Calculated properties

Within HSE06, Cu$_2$Ni$_7$ [C2/m] (lattice parameters set to Pd$_7$Cu$_2$ values) (remark: doubtful: the cell isn't fully relaxed) is found to have a computed band gap of 0.00 eV.
Within vdW-DF-cx, MgSc2HfO6 [P-6m2] (remark: doubtful: it includes the strain energy of another functional's geometry) is found to have a formation energy of -3.35 eV per atom.
ZnCuIrCo [F-43m] was studied in PBEsol+DMFT, where its largest lasting moment of a d shell in the paramagnet equals 1.725 μB, its largest instantaneous moment of a d shell equals 1.915 μB and its mass enhancement of the quasiparticles equals 6.320.
Within HSE06, Mg2AlSbN4 [Pmn21] (-1.5% uniaxial strain along [001]) is found to have a longest distance from Mg to its first shell of neighbours of 2.097 Å and a mean transverse strain of 0.357 %.
C4H4TlI3N2 [P-1] was studied in HSE06+D3(BJ), where its computed band gap equals 2.84 eV.
Within r2SCAN, Hg$_2$CdMgSe$_4$ [P3m1] (under biaxial strain of -2% in the (0001) plane) is found to have an energy relative to the unstrained cell of 6.134 meV/atom and a mean in-plane stress, positive in tension of -1.674 GPa.
Within MS-PBEl, pyrite-type IrO$_2$ (at a pressure of 10 GPa) is found to have a volume of 9.5 Å³ per atom. In the lab, IrO2 (P42/mnm) at ambient pressure shows a volume of 10.68 Å³/atom (diffraction).
Within r2SCAN, Ru$_4$RhHf$_5$ [P4/mmm] (under biaxial strain of +1% in the (001) plane) is found to have a volume of 17.1 Å³ per atom.
LiK$_2$Rb$_3$Sb$_2$ [R-3m] was studied in r2SCAN, where its volume equals 39.8 Å³ per atom.
Within PBEsol, GaKSiS$_4$ [I-4] is found to have a bulk modulus of 25 GPa.
Within r2SCAN+D3(BJ), C$_6$H$_{14}$Cl$_4$CoP$_2$ [P2$_1$/c] is found to have a volume of 11.3 Å³ per atom.
Co2Cu5 [R-3m] was studied in optPBE-vdW, where its formation energy equals 0.03 eV per atom.
Within r2SCAN, Zn$_8$Mg [I4/mmm] is found to have a volume of 14.9 Å³ per atom.
Sc$_4$AsSe$_3$ [Cmmm] was studied in PBEsol, where its density of states within about 0.2 eV of the Fermi level equals 0.471 states/eV per atom.
Ni$_{12}$PtFeCo$_4$ [P-1] (+1% uniaxial strain parallel to [100]) was studied in HSE06, where its magnetic moment equals 1.16 μB per atom.
MoSe$_2$ [P-6m2] (at a pressure of 1 GPa) was studied in LDA, where its electron effective mass equals 0.54 electron masses. As measured, MoSe2 (P63/mmc) has an electron mass of 0.8 m_e (monolayer).
C23H11F5O2S2 [P-1] (at 2 GPa) was studied in rVV10, where its computed smallest direct gap equals 1.473 eV.
Hg$_2$MgSSe$_2$ [Cmc2$_1$] was studied in r2SCAN, where its computed band gap equals 0.77 eV.
B2 RuV was studied in r2SCAN+SOC, where its density of states within about 0.2 eV of the Fermi level equals 1.536 states/eV per atom.
Within PBEsol, Zn$_4$Pd$_3$Mn [P4/mmm] (under biaxial strain of +2% in the (001) plane) is found to have a computed band gap of 0.00 eV.
Within HSE12, CoMg$_4$ [Ibam] is found to have a density of states within about 0.2 eV of the Fermi level of 0.308 states/eV per atom, a spin polarisation near the Fermi level of -9.80 % and a largest spin moment on one atom of 1.750 μB.
H$_6$MnO$_3$F$_3$ [R3m] was studied in PET-OMat-S (machine-learned potential), where its lowest optical phonon at the zone centre (negative if imaginary) equals -488.2 cm⁻¹.
Within PBEsol, Co$_4$NbSc$_3$ [P4/mmm] is found to have a computed band gap of 0.00 eV.
Within WC, Ga$_4$InHgSe$_8$ [P-42m] is found to have a density of states within about 0.4 eV of the Fermi level of 0.259 states/eV per atom.
KB$_3$S$_5$ [P1] was studied in LDA (remark: doubtful: it includes the strain energy of another functional's geometry), where its formation energy equals -0.70 eV per atom.
InB$_2$Al$_4$N$_7$ [R3m] was studied in PET-MAD-S 1.6 (machine-learned potential), where its elastic constant C11 equals 226.5 GPa, its elastic constant C12 equals 269.9 GPa, its elastic constant C13 equals 90.87 GPa, its elastic constant C33 equals 562.5 GPa and its elastic constant C44 equals 79.78 GPa.
Within MS-B86bl, VTa$_2$SiC$_4$ [P3m1] is found to have a density of states within about 0.2 eV of the Fermi level of 0.506 states/eV per atom.
Cd$_2$Cu$_2$Ba$_2$O$_5$ [C2/m] was studied in r2SCAN, where its volume equals 15.3 Å³ per atom.
Within PBEsol, CoMn$_3$ [P6$_3$/mmc] (at a pressure of 2 GPa) is found to have a computed band gap of 0.00 eV.
NaMnO2 [P2/c] was studied in WC, where its largest spin moment on one atom equals 3.237 μB. When NaMnO2 (C2/m) is measured, the ordered moment is 2.92 μB (for Mn, neutron powder diffraction).
Within r2SCAN+rVV10, Ta2SnS4Se2 [P3m1] is found to have a density of states within about 0.2 eV of the Fermi level of 0.641 states/eV per atom.
MoNaF$_6$ [Fm-3m] was studied in BLYP (remark: doubtful: it includes the strain energy of another functional's geometry), where its formation energy equals -2.90 eV per atom.